DFT results

- TaSi in Cmmm: AM05 density of states within about 0.2 eV of the Fermi level 0.409 states/eV per atom, mean Fermi velocity 8.333 10⁵ m/s
- α-cristobalite silicon dioxide, [110] axis strained uniaxially by -1%: Vashishta (force field) energy relative to the unstrained cell 0.228 meV/atom, uniaxial stress, positive in tension -0.533 GPa
- KCoGe3O8 in C2: DFT-r2SCAN net magnetic moment 0.00 μB/atom
- InGaO3 in R3c: DFT-PBEsol formation energy -1.79 eV/atom
- PtNiGeSi in Pmn2<sub>1</sub>, with the lattice vectors of PtPdGeSi: DFT-PBEsol density of states within about 0.2 eV of the Fermi level 0.328 states/eV per atom
- CsKO in F-43m, under biaxial strain of +1.6% in the (111) plane: DFT-PBE computed band gap 1.54 eV
- MoReSe<sub>4</sub>, ultrathin sheet: DFT-r2SCAN (remark: doubtful: it includes the strain energy of another functional's geometry) formation energy -0.45 eV/atom
- hafnium disulphide, ultrathin sheet: DFT-r2SCAN electron affinity 5.03 eV
- IrGe in Pnma, under biaxial strain of -0.5% in the (001) plane: DFT-PBEsol volume 15.4 Å³/atom; vs experiment: unstrained IrGe (Pnma): volume 15.37 Å³/atom (diffraction)
- Mg<sub>2</sub>Cd in Fm-3m, with the lattice vectors of Mg<sub>2</sub>Sn: DFT-PBEsol density of states within about 0.2 eV of the Fermi level 0.499 states/eV per atom, mean Fermi velocity 9.323 10⁵ m/s, Drude plasma energy (mean over directions) 7.050 eV, resistivity times mean free path, ρλ (mean over directions) 10.24 10⁻¹⁶ Ω m²
- PbMg<sub>4</sub>SeTe<sub>4</sub> in R3m: DFT-r2SCAN (remark: doubtful) hole mass (harmonic mean over directions) 1.214 m_e
- Ba<sub>2</sub>ZrNbO<sub>6</sub> in Fm-3m: DFT-PBEsol (remark: without LO-TO splitting) highest zone-center phonon frequency 742 cm-1
- Mn<sub>2</sub>Sb<sub>2</sub>O<sub>5</sub> in P-3m1, at 3 GPa: optB88-vdW (remark: doubtful: the average over energy may be far from the value at the Fermi level itself, and can even change the other way) density of states within about 0.2 eV of the Fermi level 0.112 states/eV per atom, spin polarisation near the Fermi level 68.24 %
- Cd<sub>3</sub>ZnTe<sub>4</sub> in Cmmm: DFT-r2SCAN volume 27.6 Å³/atom
- Sn<sub>2</sub>PbSi in P2<sub>1</sub>/m: DFT-r2SCAN (remark: without LO-TO splitting) highest zone-center phonon frequency 327 cm-1
- lithium bromide in P6<sub>3</sub>/mmc, under biaxial strain of -3% in the (10-10) plane: DFT-PBE lowest optical phonon at the zone centre (negative if imaginary) 77.20 cm⁻¹, mean electronic relative permittivity 3.513; vs experiment: unstrained LiBr (Fm-3m): electronic permittivity 3.16 (293 K)
- AgGa<sub>2</sub> in P4/mmm: WC density of states within about 0.2 eV of the Fermi level 0.346 states/eV per atom, mean Fermi velocity 9.647 10⁵ m/s
- Nb<sub>4</sub>AsP<sub>3</sub> in Pmm2, under biaxial strain of +2% in the (001) plane: DFT-PBEsol density of states within about 0.2 eV of the Fermi level 0.153 states/eV per atom, energy relative to the unstrained cell 14.26 meV/atom, mean in-plane stress, positive in tension 7.201 GPa
- NbMoCN in P3m1: PET-MAD-S 1.6 (machine-learned potential) bulk modulus 268 GPa
- orthorhombic NbPO5 in Pnma, +1% uniaxial strain along [100]: DFT-PBEsol energy relative to the unstrained cell 0.742 meV/atom, uniaxial stress, positive in tension 1.770 GPa
- tetragonal YOCl in P4/nmm: DFT-PBEsol computed smallest direct gap 5.139 eV
- InAlN<sub>2</sub> in Pna2<sub>1</sub>: DFT-PBEsol computed band gap 1.44 eV; vs experiment: Al0.5In0.5N (alloy, wurtzite, P63mc): optical gap 2.56 eV (film, sputtered on sapphire, degenerate n-type 10^20-10^21 cm-3, Burstein-Moss shifted)
- ScGe<sub>2</sub>SbS<sub>5</sub>, ultrathin sheet: DFT (LDA) (remark: doubtful) electron affinity 5.81 eV
- anatase-type stannic oxide, [110] axis strained uniaxially by -2%: DFT-PBEsol (remark: without LO-TO splitting) highest zone-center phonon frequency 737 cm-1; vs experiment: unstrained SnO2 (rutile, P42/mnm): highest zone-centre phonon 779.2 cm⁻¹ (powder, Raman)
- γ-silicon nitride: vdW-DF-cx (remark: doubtful: it includes the strain energy of another functional's geometry) energy relative to the P31c structure 21.05 meV/atom
- HfTaSi8C10 in Cm: GFN1-xTB (tight binding) bulk modulus 181 GPa
- In<sub>2</sub>PSb in P3m1: DFT-r2SCAN volume 30.3 Å³/atom
- Fe<sub>2</sub>Ni<sub>5</sub> in C2/m: SevenNet-l3i5 (machine-learned potential) lowest optical phonon at the zone centre (negative if imaginary) 118.0 cm⁻¹
- AgIn2 in Fm-3m: PET-OMat-S (machine-learned potential) (remark: without LO-TO splitting) highest zone-center phonon frequency 115 cm-1
- Fe<sub>2</sub>Co in Fmmm: PET-OMat-S (machine-learned potential) volume 11.5 Å³/atom
- AgAuCd<sub>2</sub>Bi<sub>2</sub> in R3m, under biaxial strain of -0.5% in the (0001) plane: DFT-PBE computed band gap 0.00 eV
- Li<sub>5</sub>Cr<sub>4</sub>CoO<sub>10</sub> in R-3m: PBE+U formation energy -2.27 eV/atom